- WAsBi (Pmn2_1, No. 31): DFT (PBEsol) calculated band-gap energy 0.00 eV
- TiSiC2 (P6_3mc, No. 186): GW (G0W0@PBE) calculated band-gap energy 1.67 eV
- MgCdZnO3 (P3m1), -0.75% uniaxial strain along [1-100]: PBE+D3(BJ) calculated band-gap energy 0.94 eV
- ZrTi2N3 (P-3m1, No. 164): rev-vdW-DF2 calculated band-gap energy 0.00 eV
- InAl2N3 (P3m1, No. 156), under uniaxial strain of +2% in the [11-20] direction: GLLB-SC calculated band-gap energy 2.17 eV
- CuAu-ordered Ga0.5In0.5Sb, pressurized to 1.5 GPa: DFT (r2SCAN) calculated band-gap energy 0.18 eV; vs experiment: Ga0.5In0.5Sb (alloy, F-43m) at ambient pressure: band gap = 0.34 eV
- ordered Ge0.25Si0.75O2 (Fmm2, No. 42): HSE06@PBE calculated band-gap energy 6.32 eV
- cubic perovskite lead titanium oxide: LDA (VWN) calculated band-gap energy 1.55 eV
- C14 Laves phase NbFe2 (P63/mmc), +2% biaxial strain in the (0001) plane: DFT (r2SCAN) calculated band-gap energy 0.00 eV
- brannerite-type zinc metavanadate, pressurized to 8 GPa: WC calculated band-gap energy 2.05 eV; vs experiment: ZnV2O6 (C2/m) at ambient pressure: band gap = 2.09 eV (powder, diffuse reflectance)
- trigonal potassium fluorogermanate, +1% [0001] uniaxial strain, lateral dimensions fixed: DFT (r2SCAN) calculated band-gap energy 7.03 eV
- MoVN2 (P4/mmm, No. 123), at the lattice parameters of ZrVN2: DFT (LDA) calculated band-gap energy 0.00 eV